## MgHfGa (P6₃/mmc, hexagonal)
r2SCAN results
enthalpy of formation: -0.3 eV per atom

## Ti₂CrAl (P4/mmm, tetragonal)
r2SCAN results
enthalpy of formation: -0.2 eV per atom

## Hg4NiF10 (C2/m)
r2SCAN+U results
enthalpy of formation: -1.7 eV per atom

## Na₂CeBiS₄ (P2/m, monoclinic)
r2SCAN results
enthalpy of formation: -1.5 eV per atom

## La₂Mg₃Zn₃Ge₃ (P6̄2m, hexagonal)
r2SCAN results
enthalpy of formation: -0.6 eV per atom

## Cs₂NaIrF₆ (R3̄m, rhombohedral)
r2SCAN results
enthalpy of formation: -2.5 eV per atom

## Sc₂Pd₈Te (P4/mmm, tetragonal)
r2SCAN results
enthalpy of formation: -0.7 eV per atom

## Ba2SiPo2S2 (P21/m)
r2SCAN+rVV10 results
enthalpy of formation: -1.5 eV per atom

## Sr₄ZnSn (P1̄, triclinic)
r2SCAN results
enthalpy of formation: -0.4 eV per atom

## Sr₂Ir₂Si (C2/c, monoclinic)
r2SCAN results
enthalpy of formation: -0.6 eV per atom

## HfRhAu₂ (P4/nmm, tetragonal)
r2SCAN results
enthalpy of formation: -0.6 eV per atom

## K₃LuSi₃O₉ (Pmn2₁, orthorhombic)
r2SCAN results
enthalpy of formation: -3.0 eV per atom

## GdPuCl₆ (C2, monoclinic)
r2SCAN+rVV10 results
enthalpy of formation: -2.5 eV per atom

## CaSn₃ (P4mm, tetragonal)
r2SCAN results
enthalpy of formation: -0.4 eV per atom
measured: CaSn3 (Pm-3m): formation enthalpy = -179.9 kJ/mol (powder, 298 K, experimental value quoted from Kubaschewski and Villa)

## PdTeSe (P3m1, trigonal)
r2SCAN+rVV10 results
enthalpy of formation: -0.3 eV per atom

## C16H24CoN2O14S2 (P-1)
r2SCAN+rVV10 results
enthalpy of formation: -0.5 eV per atom